Simulation summary

Q: What does PET-MAD-S 1.6 (machine-learned potential) give for trigonal CaCdZnSb$_{2}$ (space group P3m1)?
A: The V/N is 27.3 Å^3/atom.

Task: estimate the DFT (PBE) result for a Ge dopant on a Si site (site 1 of 2) in tetragonal HfZrSi$_{2}$O$_{8}$ (space group I-4) (1 in 4).
Answer: ΔE$_{sub}$ 3.16 eV

Q: What does rev-vdW-DF2 give for a two-dimensional (2D) nanosheet of monoclinic ZrSnS$_{4}$ (space group P2/m) (2 layers)?
A: The VBM depth below vacuum is 6.73 eV.

Q: What does revPBE give for monoclinic Si$_{3}$Ge (space group Cc)?
A: The density of states N(E) averaged over approximately E$_{F}$ ± 0.2 eV is 0.104 states/eV per atom.

Q: What does PBE+D3(BJ) give for a two-dimensional (2D) nanosheet of monoclinic HfPt$_{3}$S$_{3}$Se$_{5}$ (space group Pm) (2 layers)?
A: The cleaving energy is 0.51 J/m2.

Task: estimate the rev-vdW-DF2 result for Ge2Sb4SeTe7 (space group Cm).
Answer: mean interlayer d-spacing 13.62 Å

Q: What does HSE06 hybrid DFT give for a freestanding sheet of GeBiSbTe4 (space group R3m) (1 layer) (remark: doubtful)?
A: The conduction band minimum below the vacuum level is 4.22 eV.

Q: What does HSE06@PBE give for Mg2Cd2Se3Te (space group P3m1)?
A: The calculated bandgap energy is 1.64 eV.

Q: What does PET-OMat-S (machine-learned potential) give for a (10-10) slab of alpha-aluminum fluoride (5.7 Å film)?
A: The surface energy γ is 0.84 J/m2.

Q: What does r2SCAN meta-GGA give for a Mg dopant on an In site in hexagonal In$_{2}$GaAlO$_{6}$ (space group P-6m2) (25% Mg)?
A: The calculated largest energy gap near the Fermi level is 2.128 eV and the calculated HOMO-LUMO energy gap ΔE$_{HL}$ is 0.000 eV.

Q: What does MACE-MPA-0+D3(BJ) (machine-learned potential) give for rhombohedral zinc germanium nitride (ZnGeN$_{2}$) (space group R3m)?
A: The polycrystalline shear modulus in the Voigt-Reuss-Hill approximation is 74.97 GPa, the aggregate Young's modulus Y (VRH) is 193.3 GPa, the elastic stiffness constant C$_{11}$ is 283.7 GPa, the elastic stiffness constant C$_{12}$ is 100.1 GPa, the elastic stiffness constant C$_{13}$ is 75.71 GPa and the elastic stiffness constant C$_{33}$ is 306.4 GPa.

Task: estimate the PBE+D3 result for half-Heusler MgCuBi.
Answer: density of states N(E) averaged over approximately E$_{F}$ ± 0.4 eV 0.192 states/eV per atom

Q: What does DFT (PBEsol) give for hexagonal LaPt$_{5}$ (space group P6/mmm)?
A: The V/N is 18.4 Å^3/atom.
In experiments on it, the volume is 18.42 Å³/atom (diffraction).

Q: What does r2SCAN meta-GGA give for a (010) slab of monoclinic TaWMo$_{3}$ (space group Cm) (4.5 Å film) (remark: doubtful: it includes the strain energy of another functional's geometry)?
A: The surface energy γ is 3.07 J/m2.

Task: estimate the r2SCAN meta-GGA result for a neutral Ga vacancy (site 6 of 8) in Ga8P3As3Sb2 (space group Pm) (32-atom cell, from the pure elements) (remark: doubtful).
Answer: formation energy 2.81 eV

Task: estimate the r2SCAN+SOC result for a (10-10) slab of hexagonal tantalum nitride (TaN) (space group P6$_{3}$/mmc) (7.7 Å film).
Answer: density of states N(E) averaged over approximately E$_{F}$ ± 0.2 eV 0.383 states/eV per atom

Task: estimate the AM05 result for a (110) slab of monoclinic Mg$_{4}$Ni$_{3}$ (space group C2/m) (11.4 Å film).
Answer: electron work function 3.09 eV

Q: What does DFT (PBEsol) give for a Zn dopant on an Ag site (site 2 of 3) in orthorhombic Ag$_{3}$Sb (space group Pmm2) (under -0.5% of biaxial strain in the (001) plane, 8.33% Zn)?
A: The lattice parameter a is 3.137 Å, the cell parameter along the b axis is 4.660 Å, the unit-cell parameter c is 5.151 Å, the mean distance between the dopant and its 12 nearest neighbours is 2.988 Å and the change in average atomic volume is 0.294 %.

Task: estimate the r2SCAN meta-GGA result for ZrMoN2 (space group P-6).
Answer: lattice parameter a 5.248 Å and unit-cell parameter c 5.868 Å

Q: What does r2SCAN0 give for a W dopant on a Ta site (site 3 of 3) in monoclinic Ta$_{3}$SbO$_{10}$ (space group Pm) (1 in 6) (remark: doubtful)?
A: The net spin magnetisation per cell is 0.000 μB and the highest spin magnetic moment among all atomic sites is 0.000 μB.

Q: What does rev-vdW-DF2 give for a two-dimensional (2D) nanosheet of monoclinic SnGeSeTe (space group P2$_{1}$/m) (4 layers)?
A: The VBM depth below vacuum is 4.83 eV.

Task: estimate the LAK result for a (010) slab of orthorhombic Ga$_{2}$AlAsSb$_{2}$ (space group Imm2) (8.5 Å film).
Answer: VBM depth below vacuum 4.84 eV

Q: What does PBEsol+D3(BJ) give for a C dopant on a N site (site 1 of 8) in monoclinic GeSi$_{5}$N$_{8}$ (space group Pm) (1 in 16)?
A: The calculated largest energy gap near the Fermi level is 2.101 eV and the calculated HOMO-LUMO energy gap ΔE$_{HL}$ is 0.231 eV.

Task: estimate the PET-OMAD-S (machine-learned potential) result for the (010) surface of TiPdSi2 (space group Pmc21) (14.3 Å film).
Answer: surface energy γ 1.47 J/m2